Task: estimate the PET-OMat-S (machine-learned potential) result for CdIn2Se4 in I-42m.
Answer: mean atomic volume 30.2 Å3/atom

Task: estimate the PET-OMat-S (machine-learned potential) result for FeCoNi2 in Cmmm.
Answer: mean atomic volume 11.0 Å3/atom

Q: What does MACE-MPA-0 (machine-learned potential) give for PZT 50/50 in Pmm2 (-1% equibiaxial strain in (001)) (remark: doubtful: it relaxed to a cell whose proportions differ from the given one's by over 8%)?
A: The mean atomic volume is 14.9 Å3/atom.

Q: What does PET-OMat-S (machine-learned potential) give for Ge5SiN8 in I-4?
A: The mean atomic volume is 11.3 Å3/atom.

Q: What does r²SCAN give for MoNa4O8W in F-43m (+2.4% [110] uniaxial strain)?
A: The mean atomic volume is 13.5 Å3/atom.

Q: What does MACE-MPA-0 (machine-learned potential) give for BaCoF4 in Cmc2_1 (+0.5% equibiaxial strain in (001))?
A: The mean atomic volume is 16.4 Å3/atom.
Measurements on unstrained BaCoF4 (Cmc21) find a volume of 15.02 Å³/atom (diffraction).

Task: estimate the SevenNet-l3i5 (machine-learned potential) result for La3RuAl2O9 in P4/mmm.
Answer: mean atomic volume 11.7 Å3/atom

Task: estimate the PW91 result for NbP4 in P4/mmm.
Answer: mean atomic volume 16.8 Å3/atom

Q: What does PET-MAD-S 1.6 (machine-learned potential) give for BeMgS4Zn2 in R3m (-2.4% [1-100] uniaxial strain)?
A: The mean atomic volume is 18.8 Å3/atom.

Task: estimate the PBE+U result for La2Li2Mn3O10 in I4/mmm.
Answer: mean atomic volume 11.2 Å3/atom

Task: estimate the PET-OMat-S (machine-learned potential) result for BiAlO3 in P63/mmc.
Answer: mean atomic volume 13.1 Å3/atom

Q: What does GGA-PBEsol give for manganese dioxide in Pnnm?
A: The mean atomic volume is 9.0 Å3/atom.
Measurements on MnO2 (P42/mnm) find a volume of 9.25 Å³/atom (diffraction).

Q: What does PET-OMat-S (machine-learned potential) give for ClCuMgP in P4/mmm?
A: The mean atomic volume is 17.7 Å3/atom.

Task: estimate the GFN1-xTB (tight binding) result for MoSSe3W in P3m1.
Answer: mean atomic volume 18.7 Å3/atom

Q: What does GGA-PBE give for Al4NP3 in P-43m?
A: The mean atomic volume is 17.8 Å3/atom.

Q: What does GGA-PBEsol give for HfN3NbTi in I4mm (+0.5% [110] uniaxial strain)?
A: The mean atomic volume is 10.6 Å3/atom.

Q: What does PET-OMAD-S (machine-learned potential) give for RhCuAl4 in I422?
A: The mean atomic volume is 14.8 Å3/atom.

Q: What does rev-vdW-DF2 give for Cd6S5Se in P-4m2?
A: The mean atomic volume is 26.1 Å3/atom.

Q: What does rev-vdW-DF2 give for ordered Si1.5Sn0.5C in P3m1 (external pressure of 2 GPa)?
A: The mean atomic volume is 14.7 Å3/atom.

Q: What does MACE-MPA-0 (machine-learned potential) give for AlBN2 in P-4m2?
A: The mean atomic volume is 8.1 Å3/atom.

Task: estimate the MACE-MPA-0 (machine-learned potential) result for PdSi4TiZr2 in Pm (+4.5% [001] uniaxial strain).
Answer: mean atomic volume 16.4 Å3/atom

Q: What does GGA-PBEsol give for C4NbTa2Ti in Cm?
A: The mean atomic volume is 10.7 Å3/atom.

Task: estimate the rVV10 result for SnGeO2 in P4/nmm (+0.75% biaxial strain in the (001) plane).
Answer: mean atomic volume 17.0 Å3/atom

Task: estimate the rVV10 result for BrGa2N in P-6m2.
Answer: mean atomic volume 21.9 Å3/atom

Q: What does GGA-PBEsol give for In3Ga2P5 in R3m (-0.75% uniaxial strain along [11-20])?
A: The mean atomic volume is 23.2 Å3/atom.

Q: What does GGA-PBEsol give for Cl10CoCs6Zn in I-42m?
A: The mean atomic volume is 33.1 Å3/atom.

Task: estimate the GGA-PBEsol result for γ′-Co3Nb.
Answer: mean atomic volume 11.5 Å3/atom

Task: estimate the GGA-PBEsol result for beta-germanium nitride in P6_3/m (-1.5% [1-100] uniaxial strain).
Answer: mean atomic volume 12.3 Å3/atom

Q: What does GGA-PBE give for O6PbSr2Zr in Amm2?
A: The mean atomic volume is 15.5 Å3/atom.

Task: estimate the GGA-PBE result for STe8 in C2.
Answer: mean atomic volume 33.8 Å3/atom

Task: estimate the GGA-PBEsol result for heptascandium decachloride in C2/m (-1.5% equibiaxial strain in (001)).
Answer: mean atomic volume 23.1 Å3/atom
In experiments on unstrained Sc7Cl10 (C2/m), the volume is 23.71 Å³/atom (diffraction).

Task: estimate the PET-OMAD-S (machine-learned potential) result for ordered Zr0.5Ti0.5Si2 in Amm2 (+0.5% [010] uniaxial strain).
Answer: mean atomic volume 15.1 Å3/atom